Calculated properties

HSE06@PBE run on BrIn [Cmcm, no. 63] finished: calculated band gap Eg = 1.49 eV; vs observed: band gap 2.13 eV (an indirect exciton gap, at 2 K, by wavelength-modulated absorption, on a single crystal)
r2SCAN meta-GGA run on Y2Ge2O7 [C2/m], on the lattice of Y2Si2O7 finished: calculated minimum direct band gap = 5.008 eV
DFT-LDA run on CSi3 [P-4m2, no. 115] finished: N(E) within ~0.2 eV of EF = 0.145 states/eV per atom
r2SCAN meta-GGA run on glaserite-type K3O8V2Y finished: magnetic moment per atom = 0.00 Bohr magnetons per atom
r2SCAN meta-GGA run on Co2Fe3Ni [P4/mmm, no. 123] finished: magnetic moment per atom = 2.19 Bohr magnetons per atom
DFT (PBEsol) run on CCrMoN [P3m1, no. 156], +2% biaxial strain parallel to (0001), zero out-of-plane strain finished: calculated band gap Eg = 0.00 eV
r2SCAN meta-GGA run on CaSnO3 [P4mm] finished: calculated minimum direct band gap = 3.199 eV
DFT (PBE) run on HfSi2Zr [Cmmm, no. 65] finished: density = 7.526 g/cm^3, mean nearest-neighbour (NN) spacing = 2.728 angstrom, a-axis lattice constant = 3.913 angstrom, cell length b = 4.816 angstrom, cell length c = 7.631 angstrom, average distance from the Zr site to its 12 nearest neighbors = 2.975 angstrom
SevenNet-l3i5 (machine-learned potential) run on AsNi2Sb [P-6m2, no. 187] finished: volume = 16.1 Å³/atom
DFT (PBE) run on CsF2Na [P4/mmm, no. 123] finished: formation energy per atom = -2.44 eV/atom
r2SCAN meta-GGA run on NaSbSn [P63mc, no. 186] finished: C33 = 29.94 GPa, C44 = 12.99 GPa, polycrystalline Poisson's ratio ν (Hill average) = 0.249, longitudinal sound speed in the polycrystalline material = 3.189 km s⁻¹, transverse sound velocity vt of the polycrystalline aggregate = 1.843 km s⁻¹, Debye temperature derived from elastic moduli = 192.4 K
DFT (PBEsol) run on Li2O5Si2 [Ccc2, no. 37], biaxially strained by +3% in the (001) plane (remark: doubtful) finished: hole effective mass (harmonic mean over directions) = 3.944 m_0
DFT (PBE) run on AsTe4V [Cmmm, no. 65], pressure: 0.5 GPa finished: a-axis lattice constant = 9.183 angstrom, cell length b = 9.168 angstrom, cell length c = 4.224 angstrom, density = 5.943 g/cm^3, mean nearest-neighbour (NN) spacing = 2.706 angstrom, average distance from the V site to its 6 nearest neighbors = 2.686 angstrom
PET-MAD-S 1.6 (machine-learned potential) run on Rb2HfF6 [P-3m1] finished: volume = 17.0 Å³/atom; vs observed: volume 17.43 Å³/atom (diffraction)
DFT (PBEsol) run on A15 V3Si [Pm-3n] finished: calculated band gap Eg = 0.00 eV; vs observed: band gap 0 eV (a metal, no gap)
SevenNet-0 (machine-learned potential) run on CrMoO6 [P4mm, no. 99] finished: lowest q = 0 optical phonon frequency ν_opt (minus sign if imaginary) = -195.8 cm-1
DFT (PBEsol) run on KLiTe [P4/nmm, no. 129], biaxially strained by +2% in the (001) plane (remark: without LO-TO splitting) finished: highest phonon wavenumber at q = 0 (without LO–TO splitting) = 335 cm-1
PET-OMat-S+D3(BJ) (machine-learned potential) run on ZrSSe [P-3m1] finished: K0 = 39 GPa
DFT (PBEsol) run on Fe2NiPt [Pmmm, no. 47], biaxially strained by +3% in the (001) plane finished: magnetic moment per atom = 1.63 Bohr magnetons per atom
r2SCAN+rVV10 run on Al2SeTe [R3m, no. 160] (remark: doubtful: it includes the strain energy of another functional's geometry) finished: formation energy per atom = -0.59 eV/atom
GW (G₀W₀@LDA) run on HfO4Ti [P-4m2, no. 115] finished: calculated band gap Eg = 3.95 eV; vs observed: HfO4Ti (orthorhombic, Pbcn): optical gap 3.42 eV (nanostructure, nanocrystalline sputtered film, allowed indirect transition, optical transmission)
SevenNet-l3i5 (machine-learned potential) run on GePt8Si7 [Pm, no. 6], uniaxial strain ∥ [001]: -3%, transverse dimensions constant finished: energy relative to the unstrained structure = 10.01 meV per atom, uniaxial tensile stress (negative in compression) = -7.163 GPa
GW (G₀W₀@PBE) run on cubic ClCsO4 finished: calculated minimum direct band gap = 8.539 eV
DFT-LDA run on AuSn4 [Ccce] finished: volume = 24.2 Å³/atom; vs observed: AuSn4 (Aea2): volume 24.84 Å³/atom (diffraction)